First-principles data

## antiferrodistortive strontium titanate
HSE06 hybrid DFT results
calculated smallest direct gap: 3.358 eV
experiment: band gap 3.26 eV (perovskite, single crystal, 3 K, optical absorption)